Computed values

Task: estimate the PBEsol result for BeCu2SnTe4 in I-4.
Answer: calculated band gap 0.00 eV

Q: What does WC give for Mg$_3$TiAg$_4$ in P4/mmm, #123?
A: The calculated band gap is 0.00 eV.

Q: What does HISS+SOC give for ScPtGa in P63/mmc (on the lattice of TiPtGa)?
A: The calculated band gap is 0.00 eV.

Q: What does HSE06 give for CdPb$_2$I$_6$ in C2/m, #12 (on the lattice of MgPb2I6)?
A: The calculated band gap is 2.75 eV.

Task: estimate the WC result for TiCuAl$_2$ in Fm$\bar{3}$m, #225.
Answer: calculated band gap 0.00 eV

Q: What does r2SCAN+D3(BJ) give for CsPbBiI$_6$ in P312, #149?
A: The calculated band gap is 2.95 eV.

Task: estimate the mBJ result for KRbO$_2$ in Imm2, #44.
Answer: calculated band gap 5.22 eV

Q: What does PBEsol give for TiZn$_2$Ge in C2/m, #12?
A: The calculated band gap is 0.00 eV.

Q: What does r2SCAN give for Ba$_2$TiOS$_3$ in Immm, #71 (on the lattice of Ba2HfOS3)?
A: The calculated band gap is 1.10 eV.

Q: What does HSE06+D3 give for O (oxygen) in P3$_2$21, #154?
A: The calculated band gap is 6.60 eV.

When Cd4ZnTe5 (alloy, F-43m) is measured, the band gap is 1.57 eV (300 K, optical transmission cut-on).
Task: estimate the B1WC result for Cd$_4$ZnTe$_5$ in I$\bar{4}$m2, #119.
Answer: calculated band gap 1.47 eV

Task: estimate the HISS result for Mg$_2$InNbO$_6$ in R3, #146 (on the lattice of Mg2LaNbO6).
Answer: calculated band gap 5.71 eV

Task: estimate the r2SCAN result for Mg$_3$BiClI$_2$ in Pm, #6.
Answer: calculated band gap 1.08 eV

Task: estimate the HISS+SOC result for Al$_2$BAs$_2$Sb in Imm2, #44 (on the lattice of Ga2BAs2Sb).
Answer: calculated band gap 1.63 eV

Q: What does HSE06 give for In2B5N6P in R3m?
A: The calculated band gap is 0.00 eV.

Task: estimate the M06-SX result for monoclinic RbAsS2 in Cc, #9 (biaxially strained by +2% in the (010) plane).
Answer: calculated band gap 3.05 eV